formula & space group & case & theory & remark & result & observed \\
\hline
body-centered cubic Li & - & - & DFT (PBEsol) & - & λ 0.460; electron mean free path (EMFP) at 300 K 11.48 nm & Li (phase not stated): electron–phonon coupling constant 0.4 (recommended thermodynamic lambda) \\
yuanjiangite (AuSn) & - & ε_biax = -0.8% in the (11-20) plane & DFT (PBEsol) & - & λ 0.496; electron mean free path (EMFP) at 300 K 10.34 nm & - \\
alpha-Al & - & under an applied pressure of 15 GPa & r2SCAN meta-GGA & - & λ 0.236; electron mean free path (EMFP) at 300 K 49.42 nm & Al (fcc, Fm-3m) at ambient pressure: electron–phonon coupling constant 0.42 (proximity tunnelling spectroscopy) \\
AuGa2 & Fm-3m, #225 & - & r2SCAN meta-GGA & - & λ 0.570; electron mean free path (EMFP) at 300 K 11.04 nm & electron–phonon coupling constant 0.442 (fluorite, single crystal, by McMillan's formula, from measured Tc, assuming mu* = 0.1) \\
NaAu & Fd-3m, #227 & - & DFT (PBEsol) & doubtful & λ 0.355 & - \\
B2 CoAl & - & - & DFT (PBEsol) & - & λ 0.063; electron mean free path (EMFP) at 300 K 63.95 nm & - \\
BaSi & Cmcm & - & DFT (PBEsol) & doubtful & λ 0.218; electron mean free path (EMFP) at 300 K 8.055 nm & - \\
Nb3Sb & Pm-3n & at 9 GPa & DFT (PBEsol) & - & λ 0.287; electron mean free path (EMFP) at 300 K 7.119 nm & Nb3Sb (A15, Pm-3n) at ambient pressure: electron–phonon coupling constant 0.3 \\
rock-salt LaS & Fm-3m & at 0.5 GPa & r2SCAN meta-GGA & - & λ 0.415; electron mean free path (EMFP) at 300 K 6.676 nm & - \\
CsCl-type SiRu & Pm-3m & - & DFT (PBEsol) & - & λ 0.150; electron mean free path (EMFP) at 300 K 43.05 nm & - \\
TiNi2Al & Fm-3m & - & r2SCAN meta-GGA & - & λ 0.680; electron mean free path (EMFP) at 300 K 2.361 nm & - \\
MoP & P-6m2 & +0.75% uniaxial strain along [1-100] & DFT (PBEsol) & - & λ 0.266; electron mean free path (EMFP) at 300 K 11.09 nm & - \\
rock-salt YAs & Fm-3m, #225 & - & r2SCAN meta-GGA & doubtful & λ 0.086; electron mean free path (EMFP) at 300 K 31.92 nm & - \\
CrB-type NbB & - & [010]–[001] shear strain: +1.12% & DFT (PBEsol) & - & λ 0.231; electron mean free path (EMFP) at 300 K 16.93 nm & - \\
purple plague (AuAl2) & Fm-3m, #225 & - & r2SCAN meta-GGA & - & λ 0.352; electron mean free path (EMFP) at 300 K 18.36 nm & - \\
TaMo3 & Cmmm, #65 & - & DFT (PBEsol) & - & λ 0.269; electron mean free path (EMFP) at 300 K 18.03 nm & - \\
fluorite-type CoSi2 & Fm-3m & at 20 GPa & r2SCAN meta-GGA & - & λ 0.339; electron mean free path (EMFP) at 300 K 13.77 nm & - \\
B2 RuAl & - & - & DFT (PBEsol) & - & λ 0.369; electron mean free path (EMFP) at 300 K 8.803 nm & - \\
gamma-MoC & P-6m2, #187 & uniaxial [11-20] strain of +0.75% & DFT (PBEsol) & - & λ 0.175; electron mean free path (EMFP) at 300 K 22.90 nm & unstrained MoC (phase not stated): electron–phonon coupling constant 0.67 \\
body-centered cubic Mo & - & [001]–[110] shear strain: +4.5% & DFT (PBEsol) & - & λ 0.434; electron mean free path (EMFP) at 300 K 12.53 nm & unstrained Mo (Im-3m): electron–phonon coupling constant 0.41 (by McMillan's formula, inverted McMillan formula from Tc and the Debye temperature) \\
fluorite-type PtGa2 & Fm-3m, #225 & - & r2SCAN meta-GGA & - & λ 0.687; electron mean free path (EMFP) at 300 K 8.003 nm & - \\
B2 RuGa & - & under an applied pressure of 4.5 GPa & DFT (PBEsol) & - & λ 0.522; electron mean free path (EMFP) at 300 K 6.104 nm & - \\
face-centered cubic K & - & - & r2SCAN meta-GGA & - & λ 0.093; electron mean free path (EMFP) at 300 K 70.59 nm & K (Im-3m): electron–phonon coupling constant 0.13 (empirical, from tunnelling, Tc and specific heat) \\
rutile IrO2 & - & ε_biax = -0.75% in the (100) plane & DFT (PBEsol) & - & λ 0.159; electron mean free path (EMFP) at 300 K 16.12 nm & - \\